First-principles data

Ba4Mg2P3Cl3 (C2/m) was studied in DFT-PBEsol, where its formation energy equals -1.36 eV per atom.
ordered Sc0.75Al0.25N (P21/m, No. 11) was studied in DFT-r2SCAN, where its formation energy equals -1.96 eV per atom.
BaBe3O4 (P-62c, No. 190) was studied in DFT-r2SCAN, where its formation energy equals -2.95 eV per atom.
Within DFT-PBEsol, TiCr3O6 (R3) is found to have a formation energy of -2.24 eV per atom.
2H-CuInO2 was studied in DFT (LDA) (remark: doubtful: it includes the strain energy of another functional's geometry), where its formation energy equals -1.29 eV per atom.
Within DFT-PBEsol, PbSrHfZrO6 (F-43m) is found to have a formation energy of -2.93 eV per atom.
When Sb2S3 (Pnma) is measured, the formation enthalpy is -35.7 kcal/mol (291 K). Within MACE-MPA-0+D3(BJ) (machine-learned potential), Sb2S3 (Pnma, No. 62) is found to have a formation energy of -0.39 eV per atom.
Within DFT-PBEsol, ZrNbSe2Te2 (P2/m, No. 10) is found to have a formation energy of -0.84 eV per atom.
Experiment gives LiNbO3 (R3c) a formation enthalpy of -1365.2 kJ/mol (hexagonal, 298 K). Within rSCAN, ferroelectric LiNbO3 (R3c, No. 161) (remark: doubtful: it includes the strain energy of another functional's geometry) is found to have a formation energy of -2.87 eV per atom.
Within DFT-PBEsol, La2AuCuSe4 (Pma2, No. 28) is found to have a formation energy of -1.30 eV per atom.
In the lab, ZrTe2 (P-3m1) shows a formation enthalpy of -294.1 kJ/mol, or -1.016 eV/atom (powder, 298.15 K, fluorine combustion calorimetry). ZrTe2 (P-3m1, No. 164) was studied in DFT (LDA) (remark: doubtful: it includes the strain energy of another functional's geometry), where its formation energy equals -0.92 eV per atom.
Cd3HgZn2S6 (P3m1, No. 156) was studied in DFT (LDA) (remark: doubtful: it includes the strain energy of another functional's geometry), where its formation energy equals -0.62 eV per atom.
LiAgF2 (Pmn21, No. 31) was studied in DFT-PBE, where its formation energy equals -1.94 eV per atom.
As measured, SiC (F-43m) has a formation enthalpy of -65.3 kJ/mol (β, cubic, 298 K). Within PBE+D3, 3C-SiC (F-43m) (remark: doubtful: it includes the strain energy of another functional's geometry) is found to have a formation energy of -0.29 eV per atom.
Within SevenNet-0 (machine-learned potential), ordered Sc0.75In0.25N (Pm-3m, No. 221) is found to have a formation energy of -1.42 eV per atom.
Within DFT-PBEsol, Ba2ZrTiO6 (Fm-3m, No. 225) is found to have a formation energy of -3.31 eV per atom.
SrPbHfTiO6 (I-4, No. 82) was studied in DFT-PBEsol (remark: doubtful: it includes the strain energy of another functional's geometry), where its formation energy equals -3.12 eV per atom.
CsRbPb2Cl6 (P4/mmm, No. 123) was studied in DFT-PBE (remark: doubtful: it includes the strain energy of another functional's geometry), where its formation energy equals -1.54 eV per atom.
Within DFT-r2SCAN, Sr3Sn2O7 (Cmcm, No. 63) is found to have a formation energy of -2.61 eV per atom.
Within DFT-PBE, Ag2PbSiS4 (C2/m, No. 12) is found to have a formation energy of -0.19 eV per atom.
Within DFT-PBEsol, VMoN2 (P-6m2, No. 187) is found to have a formation energy of -0.86 eV per atom.
Sn3Zn2O5 (R-3m) was studied in r²SCAN+rVV10, where its formation energy equals -1.01 eV per atom.
Within DFT-r2SCAN, TaSbO5 (Pm, No. 6) (remark: doubtful: it includes the strain energy of another functional's geometry) is found to have a formation energy of -2.26 eV per atom.
Within revTPSS, CdSnSe2 (P-6m2, No. 187) (remark: doubtful: it includes the strain energy of another functional's geometry) is found to have a formation energy of -0.27 eV per atom.
Ir3Co3Al2 (P-6m2, No. 187) was studied in SevenNet-l3i5 (machine-learned potential), where its formation energy equals -0.30 eV per atom.
Rb2SeBr6 (Fm-3m, No. 225) was studied in PET-OMAD-S (machine-learned potential), where its formation energy equals -1.07 eV per atom.
Within DFT-PBEsol, a 2D slab of WSSe is found to have a formation energy of -0.47 eV per atom.
Sr3HfTi2O9 (P4/mmm, No. 123) was studied in DFT-PBEsol, where its formation energy equals -3.33 eV per atom.
SnZn4S5 (R3m, No. 160) was studied in PET-OMat-S (machine-learned potential), where its formation energy equals -0.71 eV per atom.
Within MACE-MPA-0 (machine-learned potential), ordered MgS0.75Te0.25 (P3m1, No. 156) is found to have a formation energy of -1.25 eV per atom.
TaZr2C3 (P-6m2, No. 187) was studied in DFT-PBE (remark: doubtful: it includes the strain energy of another functional's geometry), where its formation energy equals -0.62 eV per atom.
Within MACE-MPA-0 (machine-learned potential), CoVS4 (Cmmm, No. 65) is found to have a formation energy of -0.44 eV per atom.